First-principles data

rev-vdW-DF2 run on WMoSeSTe2 [P3m1] finished: lattice constant a = 3.382 Å, lattice constant c = 26.65 Å, density = 8.128 g/cm³, mean distance to the nearest neighbour = 2.573 Å, shortest distance from Mo to its first shell of neighbours = 2.442 Å, longest distance from Mo to its first shell of neighbours = 2.726 Å
DFT-r2SCAN run on CaBAs [C2/m], -3.6% (001) biaxial strain finished: lattice constant a = 8.069 Å, lattice constant b = 3.479 Å, lattice constant c = 9.422 Å, density = 3.330 g/cm³, mean distance to the nearest neighbour = 2.219 Å, shortest distance from As to its first shell of neighbours = 2.430 Å
DFT-r2SCAN run on CuAu-ordered Ga2AsSb [P-4m2], -1.2% biaxial strain in the (001) plane finished: lattice constant a = 4.125 Å, lattice constant c = 5.962 Å, density = 5.502 g/cm³, mean distance to the nearest neighbour = 2.516 Å, shortest distance from Ga to its first shell of neighbours = 2.486 Å, longest distance from Ga to its first shell of neighbours = 2.606 Å
DFT-PBE run on Si5Ge3Sn2 [R3m], -0.75% (0001) biaxial strain finished: lattice constant a = 4.060 Å, lattice constant c = 50.37 Å, density = 4.128 g/cm³, mean distance to the nearest neighbour = 2.448 Å, shortest distance from Sn to its first shell of neighbours = 2.542 Å, longest distance from Sn to its first shell of neighbours = 2.678 Å
PBE+D3(BJ) run on tsumoite (bismuth monotelluride), -1.2% (0001) biaxial strain finished: lattice constant a = 4.372 Å, lattice constant c = 24.15 Å, density = 8.387 g/cm³, mean distance to the nearest neighbour = 3.092 Å, shortest distance from Te to its first shell of neighbours = 3.064 Å, longest distance from Te to its first shell of neighbours = 3.241 Å; vs experiment: unstrained BiTe (P-3m1): a = 6.47 Å (298 K); unstrained BiTe (tsumoite, P-3m1): density = 8.16 g/cm³ (natural mineral, directly measured)
DFT-r2SCAN run on W3MoO12 [P4/mmm], +2.4% (110) biaxial strain finished: lattice constant a = 7.632 Å, lattice constant c = 3.896 Å, density = 6.149 g/cm³, mean distance to the nearest neighbour = 1.917 Å, shortest distance from W to its first shell of neighbours = 1.908 Å, longest distance from W to its first shell of neighbours = 1.948 Å
PBE+D3(BJ) run on NbWMo2Se8 [Imm2] finished: lattice constant a = 3.318 Å, lattice constant b = 25.23 Å, lattice constant c = 5.745 Å, density = 7.598 g/cm³, mean distance to the nearest neighbour = 2.538 Å
r2SCAN+D3(BJ) run on Ge4Si5C3 [P3m1], 6 GPa finished: lattice constant a = 3.563 Å, lattice constant c = 17.37 Å, density = 4.061 g/cm³, mean distance to the nearest neighbour = 2.061 Å, shortest distance from Ge to its first shell of neighbours = 1.969 Å, longest distance from Ge to its first shell of neighbours = 2.358 Å
DFT-PBEsol run on MgSiSb2 [Pna21] finished: lattice constant a = 7.470 Å, lattice constant b = 8.958 Å, lattice constant c = 7.192 Å, density = 4.084 g/cm³, mean distance to the nearest neighbour = 2.629 Å
DFT-PBEsol run on Zn2GaAl3O8 [Cm], [010] axis strained uniaxially by +3% finished: lattice constant a = 17.07 Å, lattice constant b = 3.183 Å, lattice constant c = 5.262 Å, density = 4.787 g/cm³, mean distance to the nearest neighbour = 1.899 Å, shortest distance from Zn to its first shell of neighbours = 1.948 Å
DFT-PBE run on InGa3AlN5 [Cm] finished: lattice constant a = 10.84 Å, lattice constant b = 3.256 Å, lattice constant c = 8.006 Å, density = 5.690 g/cm³, mean distance to the nearest neighbour = 1.958 Å
DFT-r2SCAN run on Hf2CN [Pm] finished: lattice constant a = 5.605 Å, lattice constant b = 3.239 Å, lattice constant c = 7.921 Å, density = 13.27 g/cm³, mean distance to the nearest neighbour = 2.260 Å, β of the conventional cell = 90.01 °
DFT-PBEsol run on cubic double perovskite strontium chromium rhenium oxide (remark: doubtful) finished: lattice constant a = 7.766 Å, density = 7.225 g/cm³, mean distance to the nearest neighbour = 2.095 Å; vs experiment: a = 7.815 Å (powder, X-ray diffraction)
DFT-PBE run on Mo3Fe3N [Fd-3m] (remark: not the ground state) finished: lattice constant a = 11.01 Å, density = 9.356 g/cm³, mean distance to the nearest neighbour = 2.218 Å, shortest distance from Mo to its first shell of neighbours = 2.122 Å, longest distance from Mo to its first shell of neighbours = 2.122 Å; vs experiment: a = 11.078 Å (powder X-ray diffraction)
DFT-PBEsol run on CsRb5Au2Ge8 [Pmm2], -2.4% biaxial strain in the (001) plane finished: lattice constant a = 6.782 Å, lattice constant b = 12.02 Å, lattice constant c = 6.140 Å, density = 5.095 g/cm³, mean distance to the nearest neighbour = 2.864 Å, shortest distance from Cs to its first shell of neighbours = 3.480 Å
DFT-PBE run on Pb2SbVO6 [Amm2], +1.5% (100) biaxial strain finished: lattice constant a = 7.613 Å, lattice constant b = 6.330 Å, lattice constant c = 8.246 Å, density = 5.709 g/cm³, mean distance to the nearest neighbour = 1.938 Å, shortest distance from V to its first shell of neighbours = 1.700 Å